DFT results

CsFI2 in P4/mmm by G0W0 with spin-orbit coupling -> theoretical band gap Eg 3.1 eV
Cd2Ge2As3P in C2 by r²SCAN+rVV10 -> theoretical band gap Eg 0.4 eV
skutterudite Ir2S3Sn3 in R-3 by G0W0 with spin-orbit coupling -> theoretical band gap Eg 1.3 eV
AgMgInTe3 in Cm by HSE06 hybrid DFT -> theoretical band gap Eg 1.2 eV
GaNb3O9 in Pmc21 by HSE06 hybrid DFT -> theoretical band gap Eg 4.0 eV
hafnium palladium carbide Hf3PdC in Cmcm by r2SCAN meta-GGA -> theoretical band gap Eg 0.0 eV
LuAM (Al2Lu4O9) by HSE06 hybrid DFT -> theoretical band gap Eg 5.7 eV
BPSi2 in I-42d by DD-r²SCANH -> theoretical band gap Eg 1.0 eV
LiAsF6·H2O in Imma by HSE06 hybrid DFT -> theoretical band gap Eg 7.1 eV
strontium praseodymium indium selenide Sr2PrInSe5 in Cmc21 by HSE06 hybrid DFT (remark: 4f levels left out) -> theoretical band gap Eg 2.1 eV
yttrium indium oxide Y3InO6 in R-3 by HSE06 hybrid DFT -> theoretical band gap Eg 5.2 eV [expt.: Y1.5In0.5O3 (alloy, Ia-3): band gap 4.7 eV (film, UV-vis transmission)]
rhenium telluride ReTe2 in P-1 by r²SCAN+rVV10 -> theoretical band gap Eg 0.5 eV
layered perovskite O4Sr2Ti by an optimally tuned hybrid with spin-orbit coupling -> theoretical band gap Eg 4.0 eV [expt.: band gap 3.25 eV (powder, photoelectrochemical photocurrent spectrum)]
hafnium zirconium nitride Hf2ZrN4 in Pnma by HSE06 hybrid DFT -> theoretical band gap Eg 2.0 eV
CaSTeZn in R3m by DD-RSH-CAM with spin-orbit coupling -> theoretical band gap Eg 3.0 eV
ZrGeO4 in I41/a by DD-RSH-CAM with spin-orbit coupling -> theoretical band gap Eg 6.9 eV